| Formula | Space group | Case | Theory | Remark | Result | experiment |
|---|---|---|---|---|---|---|
| non-crystalline SiO₂ with 4.1 surface OH groups per square nanometer | - | reaction O-H* + Hf(NO3)4 → O-Hf(NO3)3* + HNO3 at a full inhibitor layer of (dimethylamino)trimethylsilane (bound by SiMe3(NMe2) + H* → SiC3H9* + C2H7N; 2.8 per nm²), less one molecule per cell,, surface cell area 1.45 nm² | rev-vdW-DF2//r2SCAN+rVV10 | not checked against measurements; one patch of a glass that a learned potential made; the slab has a lower form | transition-state energy (relative to the separated reactants) -0.41 eV; activation barrier (from the adsorbed state) 0.36 eV; shift of the transition-state energy by the inhibitor (inhibited less uninhibited surface, each at its best site) -0.17 eV; reaction energy (from the separated reactants to the adsorbed products) -0.45 eV; reaction energy (from the separated reactants to the separated products) 0.27 eV | - |
| clean m-HfO₂(1̄11) | - | surface Hf atom (bonded to 6 O, and to C of the adsorbate; 0.8 Å below the adsorbate-free surface's top heavy atom) beside intact adsorbed GaMe3, surface coverage 0.76 nm⁻² | PBEsol ΔSCF on r2SCAN+rVV10 geometries | its lab check passed, but had no case like this; less sure for a transition metal in a compound | core-level Hf 4f7/2 binding-energy shift (relative to the substrate's own line) 0.05 eV | - |
| Si₃N₄ (amorphous, 4.3 NH₂ + 4.3 NH per nm²) | - | surface N atom (bonded to 2 H and Si, and to B of the adsorbate; 0.9 Å below the adsorbate-free surface's top heavy atom) beside intact adsorbed BF3, surface coverage 0.86 nm⁻² | PBEsol ΔSCF on r2SCAN+rVV10 geometries | its lab check passed, but had no case like this; one small patch, and a learned potential made the glass; the surface is metastable, as it has a lower form | core-level N 1s binding energy (from the vacuum level of the adsorbate-free surface, calibrated to one measured line) 404.02 eV; core-level N 1s binding-energy shift (relative to the substrate's own line) 2.85 eV | - |
| CaAuIn | Pnma | DFT-r2SCAN optimised structure, b_0 < a_0 < c_0 | LAK | - | mean Fermi velocity 6.64 ×10⁵ m/s | - |
| HCN* dissociation to CH* + N* at the (111) surface of iridium | - | - | rev-vdW-DF2 | - | C-N distance in the transition state (breaking bond) 1.71 Å; magnitude of the transition state's imaginary frequency (rigid slab) 484 cm-1; net Bader charge on the adsorbate in the transition state -0.80 e; zero-point correction to the forward barrier -0.06 eV | - |
| Ru (ruthenium) | P6₃/mmc | migration of the fluorine interstitial, fastest direction: [001] | PBEsol + harmonic transition-state theory on rescaled r2SCAN geometries and vibrations | not checked against measurements; most of the impurity would be trapped at vacancies, so a measured diffusivity would be lower; reaching this path from the most stable site may cost more | log10 of the diffusivity in m²/s (100 °C) -13.1; log10 of the diffusivity in m²/s (400 °C) -10.2; log10 of the diffusivity in m²/s (800 °C) -8.9; activation energy of diffusion (Arrhenius slope at 400 °C) 0.47 eV; log10 of the diffusion prefactor D0 in m²/s (400 °C) -6.7 | - |
| amorphous In-Ga-Zn oxide (In:Ga:Zn = 2:1:2) | - | O atom (bonded to 2 In and 2 Zn; 3.56 Å from the defect) at interstitial H (charge -1; as a hydroxyl; nearest metals Zn at 2.6 Å, In at 2.7 Å, In at 2.7 Å, Zn at 2.9 Å and In at 2.9 Å) | HSE06 on r2SCAN geometries | such values missed their lab check; a learned potential made the glass; it may ionize in a larger cell; metals trap two of the electrons, and in HSE06 such forms are almost never as stable as charge +1; the sign means little, as η is near 1 | quadrupole coupling C_Q of ¹⁷O -1.85 MHz | - |
| amorphous In-Ga-Zn-O (In:Ga:Zn = 1:1:4) | - | Zn atom (bonded to 4 O; 3.85 Å from the defect) at interstitial H (charge +1; as a hydroxyl; nearest metals Zn at 2.3 Å, Zn at 2.4 Å, Zn at 2.5 Å, Zn at 2.6 Å and In at 2.7 Å) | DFT-r2SCAN | not checked against measurements; a learned potential made the glass; without the cell's charged background, about 0.2 eV higher per unit of positive charge; with the core hole its sign may differ | initial-state Zn 1s binding-energy shift (relative to its element's mean in the defect-free film) -0.31 eV; initial-state Zn 1s binding-energy shift (relative to the same atom without the defect) 0.00 eV | - |
| the gas-phase dissociative ionization e⁻ + SiH3(iPr-amd) → SiH2(iPr-amd) + H⁺ + 2 e⁻ | - | iPr-amd: N,N'-diisopropylacetamidinato | PBE0-D3(BJ)//ωB97X-D3(BJ) | not checked against measurements | thermochemical threshold energy at 0 K 17.17 eV | - |
| gas-phase dissociation MoCl4(PMe3)2⁺ → MoCl4(PMe3)⁺ + PMe3 | - | - | ωB97M-V//ωB97X-D3(BJ) | not checked against measurements | dissociation energy at 0 K 2.11 eV | - |
| the gas-phase dissociative ionization e⁻ + ZrF3(NMe2) → ZrF2(NMe2)⁺ + F + 2 e⁻ | - | - | PBE0-D3(BJ)//ωB97X-D3(BJ) | not checked against measurements | thermochemical threshold energy at 0 K 13.17 eV | - |
| gas-phase dissociative ionization e⁻ + SiEtF2 → SiEtF + F⁺ + 2 e⁻ | - | - | B2GP-PLYP-D3(BJ)//ωB97X-D3(BJ) | not checked against measurements | thermochemical threshold energy at 0 K 22.60 eV | - |
| gaseous SnBr3 | - | - | PBE0-D3(BJ) | - | Sn-Br distance (centre to ligand) 2.489 Å; intrinsic atomic orbital charge on the central Sn 0.79 e; Bader charge on the central Sn 1.36 e | - |
| Ni₅Al₃ | Cmmm | off-center O_Al, Al 2b site, a < b | PBEsol + defect scattering theory | not checked against measurements | residual resistivity in the dilute limit (averaged over directions) 35.5 μΩ cm per at.% | - |
| non-crystalline Al₂O₃ with 7.2 surface OH groups per square nanometer | - | reaction Mo(C6H6)2 → Mo(C6H6)* + C6H6, surface cell area 1.11 nm² | HSE06-D3(BJ)//r2SCAN+rVV10 | not checked against measurements; a structure isn't fully relaxed; one patch of a glass that a learned potential made; other bonds change too; the slab has a lower form | reaction energy (from the separated reactants to the separated products) 0.70 eV | - |
| monoclinic HfO2(010) between TiN(001) electrodes with 3.7 more O per nm² | - | Hf atom (bonded to 6 O at 1.98 to 2.40 Å; 3.4 Å into the monoclinic HfO2(010) from the electrode's outer plane) in a stack | LAK ΔSCF on r2SCAN geometries | atoms' shifts narrowly missed their lab check; one small model of the interface; the oxide's binding energies are probably too high | difference of the Hf 4f binding energy from that of gaseous HfF4 (the solid's counted from the Fermi level, and the gas's from the vacuum level) -8.53 eV | - |
| oxygen-deficient Mg-doped rutile TiO₂ (1 Ti-site Mg and 1 O vacancy in 8 f.u.) | - | most stable candidate in the search, -2% biaxially strained (110) layer with Cm symmetry, rutile prototype axes with b ≥ a, monodomain at 0 K with no strain relaxation | DFT (LDA) | the same calculation in r2SCAN+rVV10 missed its lab check; for one orientation of the dopants; the cell is polar, so this may be a frozen ferroelectric's response; undoped rutile TiO2 comes out much too soft | lowest principal static permittivity 30.5; middle principal static permittivity 39.3; highest principal static permittivity 70.6 | - |
| elementary step CH₂C(O)CHC(CH₂)O* + O* → CH₂C(O)CHC(CH)O* + OH* on Co(0001) | - | - | r2SCAN+rVV10//rev-vdW-DF2 | not checked against measurements; its magnetic state may differ from rev-vdW-DF2's | reaction energy (each species adsorbed separately) 0.25 eV | - |
| reaction MoO2Cl2(g) + 5/3 Si3H8(g) → MoSi2(s) + SiCl2(g) + 2 SiO(g) + 20/3 H2(g) | - | - | optB88-vdW//rev-vdW-DF2 | this method missed its lab check, putting depositions too far uphill | electronic reaction energy 1.34 eV; reaction free energy with each gas at 1 bar (200 °C) -2.74 eV; reaction free energy with each gas at 1 bar (300 °C) -3.51 eV; reaction free energy with each gas at 1 bar (400 °C) -4.28 eV | - |
| ZrNi₄Zn | F4̄3m | r2SCAN-relaxed structure | LAK + Boltzmann transport with a constant mean free path | the same calculation in r2SCAN missed its lab check | apparent carrier density from the size of the mean Hall coefficient at 295 K 2.39 ×10²² cm⁻³; Hall mobility at 295 K per nm of mean free path 1.69 cm²/(V s) | - |
| HCl on the clean TiO₂-terminated tetragonal SrTiO₃(001) surface | - | molecular adsorbate, areal density 0.83 nm⁻² | r2SCAN+rVV10 | the real surface's reconstruction is left out; at best metastable, as a reacted form is lower in r2SCAN+rVV10 | shortest nonbonded distance from adsorbate Cl to surface Ti 3.91 Å; largest change in Cl-H bond length on adsorption 0.003 Å | - |
| Ge in place of Zr at the 180° domain wall on (010) in polar orthorhombic (Pca21) ZrO2 | - | with the tetragonal pattern reversed and the polar layers in register, which is locally Pbca, charge 0, defect at (0, 0, 0) of the non-polar parent's cell, one defect per 54 Å² of wall, wall moving with oxygen crossing the cation plane | r2SCAN+rVV10 | not checked against measurements | barrier for the wall to step through the defect (easier direction) 0.449 eV; barrier for the wall to step through the defect (harder direction) 0.838 eV; highest overall climb for the wall to pass the defect (easier direction) 1.062 eV; highest overall climb for the wall to pass the defect (harder direction) 1.062 eV; barrier for the same area of wall without the defect 0.656 eV | - |
| H-terminated Si(111) (one H per surface Si atom) | - | ordered monolayer of the alkene C13H26 (Si-H* + R-CH=CH2 → Si-CH2CH2R*, R = undecyl), grafting density 5.21 molecules/nm², 2 per simulation cell | rev-vdW-DF2 | - | number of gauche bonds in the tails 0 per cell; mean number of bonds to the surface 1 per molecule; mean bond length from the molecule's C to the surface's Si 1.94 Å | - |
| aqueous cleavage of the Si-O bond of Si(CH3)3-OSi(OH)3 (a cluster model of a silylated oxide or low-k film) by water (helped by HF) | - | 3 additional explicit water molecules, 1 M etchant, direct pathway without adduct formation | B3LYP-D4/C-PCM | this method missed its lab check | Gibbs energy rise at 25 °C (between the two points that set ωB97M-V's barrier) 110.6 kJ/mol | - |
| isolated Fe⁰–Sn⁰ atom pair | - | lowest-energy state found, with respect to the isolated atoms | scalar-relativistic r2SCAN | not checked against measurements | interaction energy (0.7 Å apart) 616.9 eV; interaction energy (0.8 Å apart) 377.6 eV; interaction energy (0.9 Å apart) 241.4 eV; interaction energy (1 Å apart) 156.9 eV; interaction energy (1.1 Å apart) 101.4 eV; interaction energy (1.2 Å apart) 65.23 eV | - |
| IrSi (iridium monosilicide) | Pnma | (001) facet, outer planes as cut: Ir/Ir/Si/Si at depths of 0.0/0.6/1.4/2.3 Å, axes: 5.6 × 3.3 × 6.3 Å | r2SCAN+rVV10//rev-vdW-DF2 | not checked against measurements | work function 4.9 eV | IrSi (Pnma): work function 5.08 eV (photoemission in UHV) |
| amorphous InGaZnO4 (cooled at 3 K/ps) | - | O atom (neighbours Ga at 1.80 Å (which has 3 O), Ga at 1.83 Å (4 O), Zn at 2.01 Å (4 O); 2.52 Å from the defect) at an O vacancy (charge +1; the missing O was bonded to 3 Ga; nearest metals Ga at 1.9 Å, Ga at 1.9 Å, Ga at 2.2 Å, Ga at 2.9 Å and Zn at 3.4 Å) | HSE06 on r2SCAN geometries | a learned potential made the glass; this form is never the stable one in HSE06 | net s spin on the atom (in its PAW sphere) 0.005 electrons; net p spin on the atom (in its PAW sphere) 0.060 electrons | - |
| short-circuited MoSi₂(001)/Hf₀.₅Zr₀.₅O₂(001)/MoSi₂(001) capacitor with a ferroelectric Pca2_1 film and Si-terminated electrodes | - | 8 cation planes thick, ordered alloy, tetragonal MoSi2 strained to fit the film, abrupt single-domain model, polarization counted from cubic fluorite | LDA on r2SCAN+rVV10 geometries | not checked against measurements | out-of-plane electric field in the film (negative if it opposes the polarization) 3.5 MV/cm | - |
| gaseous SnCl2(OMe2)⁺ | - | doublet, cation of: dichloro(dimethyl ether)tin | ωB97X-D3(BJ) | - | Sn-Cl distance (center to ligand) 2.281 Å; Sn-O distance 2.143 Å; Cl-Sn-Cl angle 115 degrees; smallest Cl-Sn-O angle 98 degrees; largest Cl-Sn-O angle 99 degrees | - |
| hcp cesium | - | - | PBEsol + Boltzmann transport with electron-phonon scattering | - | phonon-limited resistivity at 295 K (along a) 27.0 μΩ cm; phonon-limited resistivity at 295 K (along c) 25.5 μΩ cm; phonon-limited resistivity at 295 K (from the conductivity's mean over directions) 26.5 μΩ cm; electron mean free path at 295 K, as ρλ over the phonon-limited resistivity 11.4 nm | - |
| gas-phase TS for protolytic formation of HfClF₃ from HfF₄ and HCl with release of HF | - | singlet pathway | ωB97X-D3(BJ) | - | magnitude of the imaginary frequency 434 cm-1; total Hirshfeld charge on the first reactant's atoms -0.04 e | - |
| single C-for-Ti substitution 1.8 Å under the terminating Si plane of C54 TiSi₂(111) | - | lattice parameters a < b < c, C moves off the lattice site on relaxation | BEEF-vdW on rescaled rev-vdW-DF2 geometries | the same calculation in rev-vdW-DF2 missed its lab check on pure metals; the clean surface is partly reconstructed | substitution energy (C taken from gaseous CH4 minus 2 H2, Ti returned to solid Ti) 5.19 eV | - |